How well do first-principles methods describe C6H13Cl2NO5 (P21)?

Volume. Calculations give 9.13 Å³/atom with r2SCAN+rVV10. In the lab it is 9.63 Å³/atom (293 K, diffraction).